Ag3AsSe3 [R3c, no. 161]; r2SCAN; atomic volume 23.9 A^3/atom; vs expt.: volume 23.06 Å³/atom (diffraction)
RbOH (rubidium hydroxide) [P21/m, no. 11]; r2SCAN; atomic volume 16.8 A^3/atom
YSc(PO4)2 [I-4m2, no. 119]; r2SCAN; atomic volume 11.3 A^3/atom
NbMo2O6 [P42/mnm]; r2SCAN; atomic volume 11.5 A^3/atom
LaMg2Ni [Cmcm, no. 63]; r2SCAN; atomic volume 22.3 A^3/atom; vs expt.: volume 22.75 Å³/atom (diffraction)
CaAs3 [P-1, no. 2]; r²SCAN+rVV10; atomic volume 22.9 A^3/atom; vs expt.: volume 22.86 Å³/atom (diffraction)
HfZr5N6 [P63/mcm, no. 193]; r2SCAN; atomic volume 12.0 A^3/atom
K2BiF5 [Pnma]; r²SCAN+rVV10; atomic volume 16.8 A^3/atom
Ba2Au17 [R-3m], no spin; r2SCAN; atomic volume 20.4 A^3/atom
Ca2TeO5 [C2/c]; r2SCAN; atomic volume 13.3 A^3/atom
β-gallium sesquiselenide; r2SCAN; atomic volume 25.2 A^3/atom; vs expt.: volume 24.56 Å³/atom (diffraction)
calcite-type vanadium(III) borate; r²SCAN+U; atomic volume 9.0 A^3/atom; vs expt.: volume 8.64 Å³/atom (diffraction)